DFT results

AgTmSe2 (space group P2_12_12_1) | a photodiode's simulation (drift-diffusion, with HSE06's gap and AMSET on r2SCAN's bands) | photodetector bandwidth: 1.18 GHz | bandwidth × quantum efficiency: 1.18 GHz | saturation current density J_sat: 87.1 A/cm² | QE at 193 nm: 100 %
MgTl2SiTe4 (space group I-42m) | phonons at Γ and the response to a field (r2SCAN) | relative permittivity ε_r (static, AMSET input): 26.9 | effective polar phonon energy: 8 meV
CdGa4Sb4S (space group R3m) | DFT-r2SCAN | magnetization M: 0.00 Bohr magnetons per atom
PbIn2S4 (space group Pnma) | DFT-HSE06 | HSE06 conduction-band complexity factor: 2.9 | smallest principal electron effective mass (HSE06): 0.67 m₀ | HSE06 conduction-band effective mass in the heavy-mass direction: 1.09 m₀ | smallest HSE06 direct gap between the first and second conduction bands near the band edge: 0.00 eV | assured HSE06 conduction-band complexity factor: 2.9 | assured conduction-band density of states effective mass at the HSE06 level: 1.72 m₀
Bi2CaSe4 (space group R-3m) | r2SCAN's bands fitted to HSE06's (with spin-orbit coupling) | SOC-included HSE06 gap of the input bands: 0.58 eV
AuYSi (space group P6_3mc) | DFT-PBEsol | compression modulus: 99 GPa
NaCd (space group Fd-3m) | DFT-r2SCAN | electrical resistivity of a square nanowire 8 nm wide at 300 K (r2SCAN, with any SOC correction): 30.5 uOhm cm | τ_Drude (300 K, r2SCAN, SOC-corrected where applicable): 9.0 fs | electron-phonon resistivity at 77 K in the Ziman approximation: 3.37 uOhm cm | plasma frequency ω_p (r²SCAN, with any spin-orbit correction): 6.05 eV | relative increase in electron-phonon resistivity with temperature at 300 K in r²SCAN (spin-orbit correction included, if any): 0.340 % per K | resistivity along the most resistive direction divided by that along the least resistive (r²SCAN, any spin-orbit correction included): 1.00
Sc2GeTe4 (space group C2/m) | AMSET without the carriers' screening of phonons (r2SCAN's bands fitted to HSE06's, with spin-orbit coupling) | AMSET-calculated electron mobility μ_e at 300 K: 86 cm²/(V s) | AMSET power factor at 300 K and optimal electron doping: 16.7 μW/(cm K²) | S (AMSET, n_e = 10¹⁹ cm⁻³, T = 300 K): -269 μV K⁻¹ | peak n-type ZT at 300 K with an assumed lattice thermal conductivity: 0.32 | AMSET-calculated n-type mobility at 300 K along the axis with the second-highest mobility: 72 cm²/(V s) | intrinsic electron–polar-phonon scattering rate at 300 K: 60.8 per ps
PtB (space group R-3m) | r2SCAN+D4 | V/N: 11.5 A^3/atom [experiment: PtB (P63/mmc): volume = 9.91 Å³/atom (diffraction)]
CePt3Si (space group P4mm) | DFT-r2SCAN | formation energy from the elements: -1.15 eV per atom
cubic antiperovskite Li3OCl | DFT-HSE06 | calculated min. direct gap: 6.43 eV
Pt3ZnO6 (space group Cmmm) | DFT-HSE06 | calculated min. direct gap: 1.29 eV
wurtzite-derived MgGeN2 | DFT-r2SCAN | compression modulus: 162 GPa
NbTe5 (space group Cmcm) | r2SCAN+D4 | theoretical density: 6.18 g cm⁻³ | ΔE vs. competing phases: 59 meV per atom | density of states at the Fermi energy: 0.39 per eV per atom
Ho2CdS4 (space group Fd-3m) | Boltzmann equation in r2SCAN+rVV10 | proportion of κ_L due to wave-like phonon tunnelling at 300 K (Boltzmann equation, r2SCAN): 3.20 % | lattice thermal conductivity anisotropy ratio κ_max/κ_min at 300 K (BTE, r2SCAN): 1.00 | minimum principal component of κ_ph(300 K) from the BTE at the r²SCAN level: 5.98 W/m·K | average phonon linewidth-to-frequency ratio at 300 K from the Boltzmann transport equation with r2SCAN: 1.70 % | average lattice thermal conductivity at 300 K (r2SCAN+rVV10): 5.98 W/m·K
(11-26) ordered Mg0.8Hg0.2S surface (space group R3m) | DFT-r2SCAN (remark: may be polar) | surface energy σ: 0.76 J/m^2
Rh2HoP2 (space group P4/nmm) | DFT-r2SCAN | compression modulus: 179 GPa
GaMg2SbO6 (space group R3) | DFT-r2SCAN | V/N: 10.4 A^3/atom
(110) InRbTe2 surface (space group I4/mcm) | DFT-r2SCAN | ionization potential (IP): 3.45 eV
ZrCaRbF7 (space group Cmcm) | an optimally tuned hybrid (PBE-based) | tuned fraction of short-range exact exchange: 44.1 % | Wannier spread Ω of the orbital used for tuning: 0.58 Å²
SiC4N4H10 (space group P21) | r2SCAN with the gap of HSE06, with independent particles | maximum refractive index over all polarization directions at a wavelength of 1550 nm: 1.59
V2SiO5 (space group I4_1/amd) | Boltzmann equation in r2SCAN (remark: without scattering by spins) | lattice thermal conductivity anisotropy ratio κ_max/κ_min at 300 K (BTE, r2SCAN): 2.09 | minimum principal component of κ_ph(300 K) from the BTE at the r²SCAN level: 5.41 W/m·K | average lattice thermal conductivity at 300 K (r2SCAN): 9.33 W/m·K
HfIn2O5 (space group Pnma) | Boltzmann equation in r2SCAN | proportion of κ_L due to wave-like phonon tunnelling at 300 K (Boltzmann equation, r2SCAN): 26.74 % | lattice thermal conductivity anisotropy ratio κ_max/κ_min at 300 K (BTE, r2SCAN): 1.29 | minimum principal component of κ_ph(300 K) from the BTE at the r²SCAN level: 2.17 W/m·K | average phonon linewidth-to-frequency ratio at 300 K from the Boltzmann transport equation with r2SCAN: 5.77 % | average lattice thermal conductivity at 300 K (r2SCAN): 2.58 W/m·K
HfY2O5 (space group Pnma) | G0W0 with spin-orbit coupling | calculated band gap: 5.27 eV
TcMg2Sc3 (space group Cmmm) | phonons alone in r2SCAN, at 300 K | r2SCAN electron mean free path at 300 K, including any spin-orbit correction: 4.7 nm | phonon contribution to the electrical resistivity at 300 K: 47.59 uOhm cm
1:2 ordered perovskite Nb2CaBa3O9 | r2SCANh | magnetization M: 0.00 Bohr magnetons per atom
CuI2O6 (space group P2_1) | r2SCAN+U | calculated Kane energy E_P of the lowest direct interband transition: 0.04 eV | calculated optical absorption edge minus bandgap: 0.05 eV | birefringence at 589 nm: 0.335 | real part of the complex refractive index at 589 nm: 2.34 [experiment: refractive index = 1.94 (α, single crystal, at 589 nm, middle principal value)]
(11-21) Hg2MnTh6 surface (space group P-62m) | DFT-r2SCAN | surface energy σ: 1.10 J/m^2
NiFe3H (space group Pm-3m) | DFT-r2SCAN | theoretical density: 7.86 g cm⁻³ | ΔE vs. competing phases: 80 meV per atom | cohesive energy: 4.17 eV per atom | density of states at the Fermi energy: 0.69 per eV per atom
BiZrSc (space group I4/mmm) | r2SCAN+rVV10 | shear modulus: 36 GPa | E: 95 GPa
Ni5MnAs (space group P4/mmm) | r2SCAN, from the optical spectrum | Drude plasma energy ħω_p: 4.34 eV
Mn3YBa2O7 (space group Pmmm) | DFT-PBEsol | compression modulus: 131 GPa